We ran DFT-PBE on orthorhombic ThIr₂B₂ [Fddd] and found that its volume is 15.2 A^3/atom.
We ran PBEsol on Si with 1 C, 1 P and 1 H added and 1 host atom(s) removed (charge state +2, configuration 727910) and found that its energy referenced to the starting point is -2.31 eV.
We ran DFT-HSE06 on trigonal CaGeCl₆ [P312] and found that its computed bandgap is 3.80 eV.
When GaN: the GaN(10−10) surface with 2 Cl and 1 H added, structure d99123 is calculated with PBEsol, the energy referenced to the starting point is -0.27 eV.
We ran r2SCAN+rVV10 on the (110) surface of NbRhSn [F-43m] and found that its E_vac − EF is 4.38 eV.
We ran band-to-band tunnelling in the simulated diode, from HSE06-matched PBE bands on 1.4 µm of InP, doped to 1.5e16 cm⁻³ and found that its log10 of the tunneling current density at breakdown is -11.4 A/cm².
We ran HSE (33% exact exchange) defect energies in mass action on CuI with 20% CuBr, doped with 10^16.5 cm⁻³ Li, grown at 240 °C with anion share 0.81 (remark: an upper limit) and found that its log₁₀(compensating charge density/cm⁻³) is 12.
We ran PBEsol on HfO2: monoclinic HfO2 with 1 Mg and 1 O added, in charge state +2, structure d2be5b and found that its energy referenced to the starting point is 0.37 eV.
We ran DFT-r2SCAN on Ti2MoSn [P4/mmm] and found that its formation energy is -0.34 eV atom⁻¹.
When hexagonal KAs₄O₆I [P6/mmm] is calculated with vdW-DF3-opt2, the volume is 18.4 A^3/atom. When KAs4O6I (P6/mmm) is measured, the volume is 18.45 Å³/atom (diffraction).
We ran DFT-PBE on the (110) surface of B2 HfRu [Pm-3m] and found that its surface energy is 2.29 J/m2.
We ran r2SCAN+rVV10 on the (213) surface of epsilon-ZrH2 [I4/mmm] and found that its E_vac − EF is 3.39 eV.